First-principles data

rutile iridium(IV) oxide by SevenNet-0 (machine-learned potential) → energy of formation -0.79 eV per atom [measured: formation enthalpy = -243 kJ/mol (298 K, Barin thermochemical tables)]